Calculated properties

Compound	Space group	System	Theory	Remark	Result	experimental value
CrTaC	#156	-	PBEsol+DMFT	-	largest persistent d-electron local moment in the paramagnet 0.223 μ_B; highest instantaneous on-site magnetic moment of the d electrons 1.940 μ_B; quasiparticle mass enhancement 1/Z 1.229	-
GaInAsP	#115	+1.5% [001] uniaxial strain, lateral dimensions fixed	r2SCAN	-	minimum optical phonon frequency ω_min at the Γ point (imaginary modes negative) 53.09 cm-1	-
PbK2Se2O8	#166	-2.4% biaxial strain parallel to (11-20), zero out-of-plane strain	PBEsol	-	theoretical bandgap 3.51 eV	-
AlGa2N3	#119	uniaxially strained by +1.6% along [110]	PBEsol	-	theoretical bandgap 2.34 eV	AlGa2N3 (alloy, P63mc): band gap = 4.09 eV (film, photoluminescence peak)
cotunnite hafnium(IV) oxide	-	uniaxially strained by -3% along [010]	PBEsol	without LO-TO splitting	highest Γ-point phonon frequency 700 cm-1	unstrained HfO2 (P21/c): highest zone-centre phonon = 773 cm⁻¹ (Raman scattering)
Cd4MgTe2Se3	#1	-	HSE06	-	theoretical Eg^dir 1.830 eV; orientationally averaged effective hole mass (harmonic average) 0.330 mₑ	-
Fr3HF2	#164	-	r2SCAN	-	static relative permittivity 9.8	-
BiCoS	#31	+2.25% biaxial strain parallel to (010), zero out-of-plane strain	PBEsol	without LO-TO splitting	highest Γ-point phonon frequency 309 cm-1	-
scandium orthotantalate	#119	-	HSE06	-	theoretical bandgap 3.73 eV	-
GaInS3	#36	-	HSE06+D3(BJ)	-	theoretical bandgap 2.82 eV	GaInS3 (P61): band gap = 2.73 eV (imaging spectroscopic ellipsometry)
Ga2La3	#139	at the lattice parameters of La3Cd2	HSEsol	without LO-TO splitting	highest Γ-point phonon frequency 112 cm-1	-
SnPb2ZnSeTe3	Pm	-	HSE06	-	volume 32.3 Å3/atom	-
Y2Sc2InN5	R3m	-	HISS	-	theoretical Eg^dir 2.814 eV	-
Rb2Na2SeTe	P4mm	-	SCAN	-	volume 34.0 Å3/atom	-
PbRe2O6	P-31m	-	LDA	-	theoretical bandgap 0.00 eV	-
Zn6Pt4ScY	#71	-	PBEsol	-	bulk modulus K 144 GPa	-